[HSE06] orthorhombic BaCuPrS3 (#63): maximum phonon frequency ω_max at Γ (HSE06, no NAC) = 308 cm⁻¹, HSE06 integrated intensity of the strongest infrared band = 741 km/mol per formula unit, total IR intensity per unit volume (HSE06) = 14.94 km/mol per Å³, HSE06 intensity of the strongest IR band as a share of the total IR intensity = 33 %, HSE06 frequency of the most intense IR mode = 175 cm⁻¹
[HSE06] monoclinic La2MgO8Sr2 (#15): maximum phonon frequency ω_max at Γ (HSE06, no NAC) = 954 cm⁻¹
[HSE06] Ag3TaS4 (Pmn21): maximum phonon frequency ω_max at Γ (HSE06, no NAC) = 433 cm⁻¹, HSE06 integrated intensity of the strongest infrared band = 732 km/mol per formula unit, total IR intensity per unit volume (HSE06) = 11.35 km/mol per Å³, HSE06 intensity of the strongest IR band as a share of the total IR intensity = 34 %, HSE06 frequency of the most intense IR mode = 393 cm⁻¹
[HSE06] monoclinic Ba2NiO6Te (#12): maximum phonon frequency ω_max at Γ (HSE06, no NAC) = 753 cm⁻¹, HSE06 integrated intensity of the strongest infrared band = 706 km/mol per formula unit, total IR intensity per unit volume (HSE06) = 46.18 km/mol per Å³, HSE06 intensity of the strongest IR band as a share of the total IR intensity = 11 %; vs observed: Ba2NiO6Te (R-3m): highest zone-centre phonon 752 cm⁻¹ (polycrystal, 300 K, Raman)
[HSE06] Ga3O3N (P63/m): maximum phonon frequency ω_max at Γ (HSE06, no NAC) = 857 cm⁻¹, HSE06 integrated intensity of the strongest infrared band = 2250 km/mol per formula unit, total IR intensity per unit volume (HSE06) = 51.26 km/mol per Å³, HSE06 intensity of the strongest IR band as a share of the total IR intensity = 48 %, HSE06 frequency of the most intense IR mode = 626 cm⁻¹
[HSE06] Zn4In5RhV2O18 (C2/m): maximum phonon frequency ω_max at Γ (HSE06, no NAC) = 860 cm⁻¹, Raman scattering efficiency of the strongest peak above 50 cm⁻¹ (HSE06) = 413.7 10⁻⁹ per cm and steradian, HSE06-calculated total Raman efficiency S_tot for shifts above 50 cm⁻¹ without LO lines = 899.5 10⁻⁹ per cm and steradian, strongest-peak-to-total Raman area ratio A_peak/A_total (HSE06) = 46 %, frequency of the highest-intensity Raman-active mode at the HSE06 level = 860 cm⁻¹
[HSE06] monoclinic CuLiO2 (#14): maximum phonon frequency ω_max at Γ (HSE06, no NAC) = 654 cm⁻¹, Raman scattering efficiency of the strongest peak above 50 cm⁻¹ (HSE06) = 1254.9 10⁻⁹ per cm and steradian, HSE06-calculated total Raman efficiency S_tot for shifts above 50 cm⁻¹ without LO lines = 2453.4 10⁻⁹ per cm and steradian, strongest-peak-to-total Raman area ratio A_peak/A_total (HSE06) = 51 %, frequency of the highest-intensity Raman-active mode at the HSE06 level = 582 cm⁻¹
[HSE06] tetragonal Ag2CdGeS4 (#121): maximum phonon frequency ω_max at Γ (HSE06, no NAC) = 382 cm⁻¹, HSE06 integrated intensity of the strongest infrared band = 766 km/mol per formula unit, total IR intensity per unit volume (HSE06) = 10.69 km/mol per Å³, HSE06 intensity of the strongest IR band as a share of the total IR intensity = 39 %, HSE06 frequency of the most intense IR mode = 365 cm⁻¹
[HSE06+D3] orthorhombic Cl2FSb (#62): maximum phonon frequency ω_max at Γ (HSE06, no NAC) = 580 cm⁻¹, HSE06 intensity of the strongest IR band as a share of the total IR intensity = 20 %, HSE06 integrated intensity of the strongest infrared band = 202 km/mol per formula unit, total IR intensity per unit volume (HSE06) = 10.55 km/mol per Å³
[HSE06] monoclinic BNa3Se3 (#15): maximum phonon frequency ω_max at Γ (HSE06, no NAC) = 712 cm⁻¹, HSE06 integrated intensity of the strongest infrared band = 567 km/mol per formula unit, total IR intensity per unit volume (HSE06) = 10.73 km/mol per Å³, HSE06 intensity of the strongest IR band as a share of the total IR intensity = 31 %
[HSE06] tetragonal Ag2BInO4 (#82): maximum phonon frequency ω_max at Γ (HSE06, no NAC) = 849 cm⁻¹, HSE06 integrated intensity of the strongest infrared band = 2800 km/mol per formula unit, total IR intensity per unit volume (HSE06) = 58.95 km/mol per Å³, HSE06 intensity of the strongest IR band as a share of the total IR intensity = 48 %, HSE06 frequency of the most intense IR mode = 849 cm⁻¹
[HSE06] trigonal Bi2InK3S6 (#164): maximum phonon frequency ω_max at Γ (HSE06, no NAC) = 282 cm⁻¹, HSE06 integrated intensity of the strongest infrared band = 2236 km/mol per formula unit, total IR intensity per unit volume (HSE06) = 19.04 km/mol per Å³, HSE06 intensity of the strongest IR band as a share of the total IR intensity = 38 %, HSE06 frequency of the most intense IR mode = 128 cm⁻¹
[HSE06] orthorhombic Ag2NaS3SeTa (#31): maximum phonon frequency ω_max at Γ (HSE06, no NAC) = 430 cm⁻¹, HSE06 integrated intensity of the strongest infrared band = 601 km/mol per formula unit, total IR intensity per unit volume (HSE06) = 9.64 km/mol per Å³, HSE06 intensity of the strongest IR band as a share of the total IR intensity = 30 %, HSE06 frequency of the most intense IR mode = 405 cm⁻¹
[HSE06] trigonal Mg6S8Zr (#164): maximum phonon frequency ω_max at Γ (HSE06, no NAC) = 406 cm⁻¹, HSE06 integrated intensity of the strongest infrared band = 3169 km/mol per formula unit, total IR intensity per unit volume (HSE06) = 35.07 km/mol per Å³, HSE06 intensity of the strongest IR band as a share of the total IR intensity = 32 %, HSE06 frequency of the most intense IR mode = 266 cm⁻¹
[HSE06] Ti2Ni2InSb (I-42d): maximum phonon frequency ω_max at Γ (HSE06, no NAC) = 274 cm⁻¹
[HSE06] InSbS (Pnma): maximum phonon frequency ω_max at Γ (HSE06, no NAC) = 323 cm⁻¹, HSE06 integrated intensity of the strongest infrared band = 307 km/mol per formula unit, total IR intensity per unit volume (HSE06) = 11.56 km/mol per Å³, HSE06 intensity of the strongest IR band as a share of the total IR intensity = 31 %
[HSE06] AgGaGe2P4 (I-42m): maximum phonon frequency ω_max at Γ (HSE06, no NAC) = 399 cm⁻¹, HSE06 integrated intensity of the strongest infrared band = 735 km/mol per formula unit, total IR intensity per unit volume (HSE06) = 12.46 km/mol per Å³, HSE06 intensity of the strongest IR band as a share of the total IR intensity = 36 %, HSE06 frequency of the most intense IR mode = 359 cm⁻¹
[HSE06] orthorhombic Cu2LiO4V (#31): maximum phonon frequency ω_max at Γ (HSE06, no NAC) = 801 cm⁻¹, HSE06 integrated intensity of the strongest infrared band = 1268 km/mol per formula unit, total IR intensity per unit volume (HSE06) = 56.37 km/mol per Å³, HSE06 intensity of the strongest IR band as a share of the total IR intensity = 25 %, HSE06 frequency of the most intense IR mode = 762 cm⁻¹
[HSE06] NiAs-type BaO (P63/mmc): maximum phonon frequency ω_max at Γ (HSE06, no NAC) = 436 cm⁻¹, HSE06 integrated intensity of the strongest infrared band = 823 km/mol per formula unit, total IR intensity per unit volume (HSE06) = 33.49 km/mol per Å³, HSE06 intensity of the strongest IR band as a share of the total IR intensity = 60 %, HSE06 frequency of the most intense IR mode = 198 cm⁻¹; vs observed: BaO (Fm-3m): highest zone-centre phonon 146 cm⁻¹ (infrared TO mode)
[HSE06] AlN (F-43m): maximum phonon frequency ω_max at Γ (HSE06, no NAC) = 665 cm⁻¹, Raman scattering efficiency of the strongest peak above 50 cm⁻¹ (HSE06) = 48.6 10⁻⁹ per cm and steradian, HSE06-calculated total Raman efficiency S_tot for shifts above 50 cm⁻¹ without LO lines = 48.6 10⁻⁹ per cm and steradian, strongest-peak-to-total Raman area ratio A_peak/A_total (HSE06) = 100 %, frequency of the highest-intensity Raman-active mode at the HSE06 level = 665 cm⁻¹; vs observed: AlN (F-43m): highest zone-centre phonon 646 cm⁻¹ (film, infrared spectroscopic ellipsometry)
[HSE06] cubic FeN (iron mononitride) (#216): maximum phonon frequency ω_max at Γ (HSE06, no NAC) = 525 cm⁻¹, Raman scattering efficiency of the strongest peak above 50 cm⁻¹ (HSE06) = 3692.4 10⁻⁹ per cm and steradian, HSE06-calculated total Raman efficiency S_tot for shifts above 50 cm⁻¹ without LO lines = 3692.4 10⁻⁹ per cm and steradian, strongest-peak-to-total Raman area ratio A_peak/A_total (HSE06) = 100 %, frequency of the highest-intensity Raman-active mode at the HSE06 level = 525 cm⁻¹
[HSE06] tetragonal CuNi3O4 (#140): maximum phonon frequency ω_max at Γ (HSE06, no NAC) = 587 cm⁻¹, HSE06 integrated intensity of the strongest infrared band = 2306 km/mol per formula unit, total IR intensity per unit volume (HSE06) = 61.27 km/mol per Å³, HSE06 intensity of the strongest IR band as a share of the total IR intensity = 51 %, HSE06 frequency of the most intense IR mode = 350 cm⁻¹
[HSE06] BaNiO2 (Cmcm): maximum phonon frequency ω_max at Γ (HSE06, no NAC) = 610 cm⁻¹
[HSE06+D3] hexagonal MoSe2 (molybdenum diselenide) (#194): maximum phonon frequency ω_max at Γ (HSE06, no NAC) = 379 cm⁻¹, HSE06 intensity of the strongest IR band as a share of the total IR intensity = 87 %, HSE06 integrated intensity of the strongest infrared band = 120 km/mol per formula unit, total IR intensity per unit volume (HSE06) = 2.46 km/mol per Å³, HSE06 frequency of the most intense IR mode = 305 cm⁻¹; vs observed: MoSe2 (monolayer, P63/mmc): highest zone-centre phonon 355.1 cm⁻¹ (monolayer, 4 K, near-resonant Raman)
[HSE06] cubic scandium nitride: maximum phonon frequency ω_max at Γ (HSE06, no NAC) = 308 cm⁻¹, HSE06 integrated intensity of the strongest infrared band = 4326 km/mol per formula unit, total IR intensity per unit volume (HSE06) = 191.31 km/mol per Å³, HSE06 intensity of the strongest IR band as a share of the total IR intensity = 100 %, HSE06 frequency of the most intense IR mode = 308 cm⁻¹; vs observed: ScN (Fm-3m): highest zone-centre phonon 340.7 cm⁻¹ (film, spectroscopic ellipsometry)
[HSE06] tetragonal AgAlO4Zn2 (#121): maximum phonon frequency ω_max at Γ (HSE06, no NAC) = 728 cm⁻¹, HSE06 integrated intensity of the strongest infrared band = 1246 km/mol per formula unit, total IR intensity per unit volume (HSE06) = 43.19 km/mol per Å³, HSE06 intensity of the strongest IR band as a share of the total IR intensity = 29 %
[HSE06] cubic ruthenium diselenide: maximum phonon frequency ω_max at Γ (HSE06, no NAC) = 296 cm⁻¹, HSE06 integrated intensity of the strongest infrared band = 518 km/mol per formula unit, total IR intensity per unit volume (HSE06) = 12.00 km/mol per Å³, HSE06 intensity of the strongest IR band as a share of the total IR intensity = 83 %, HSE06 frequency of the most intense IR mode = 296 cm⁻¹
[HSE06] Cu2MgO3 (Pmmn): maximum phonon frequency ω_max at Γ (HSE06, no NAC) = 617 cm⁻¹, HSE06 integrated intensity of the strongest infrared band = 1221 km/mol per formula unit, total IR intensity per unit volume (HSE06) = 55.30 km/mol per Å³, HSE06 intensity of the strongest IR band as a share of the total IR intensity = 37 %, HSE06 frequency of the most intense IR mode = 463 cm⁻¹
[HSE06] rhombohedral Ba2Be2O6Zr (#166): maximum phonon frequency ω_max at Γ (HSE06, no NAC) = 952 cm⁻¹, HSE06 integrated intensity of the strongest infrared band = 4645 km/mol per formula unit, total IR intensity per unit volume (HSE06) = 69.36 km/mol per Å³, HSE06 intensity of the strongest IR band as a share of the total IR intensity = 45 %, HSE06 frequency of the most intense IR mode = 950 cm⁻¹
[HSE06] orthorhombic AgAlAs2Na2 (#72): maximum phonon frequency ω_max at Γ (HSE06, no NAC) = 356 cm⁻¹, HSE06 integrated intensity of the strongest infrared band = 507 km/mol per formula unit, total IR intensity per unit volume (HSE06) = 11.52 km/mol per Å³, HSE06 intensity of the strongest IR band as a share of the total IR intensity = 34 %, HSE06 frequency of the most intense IR mode = 264 cm⁻¹
[HSE06] trigonal MgP2Zn2 (#164): maximum phonon frequency ω_max at Γ (HSE06, no NAC) = 297 cm⁻¹, HSE06 integrated intensity of the strongest infrared band = 1749 km/mol per formula unit, total IR intensity per unit volume (HSE06) = 39.68 km/mol per Å³, HSE06 intensity of the strongest IR band as a share of the total IR intensity = 50 %, HSE06 frequency of the most intense IR mode = 254 cm⁻¹
[HSE06+D3] orthorhombic InSI (indium sulfide iodide) (#62): maximum phonon frequency ω_max at Γ (HSE06, no NAC) = 306 cm⁻¹, HSE06 intensity of the strongest IR band as a share of the total IR intensity = 55 %, HSE06 integrated intensity of the strongest infrared band = 278 km/mol per formula unit, total IR intensity per unit volume (HSE06) = 5.09 km/mol per Å³, HSE06 frequency of the most intense IR mode = 264 cm⁻¹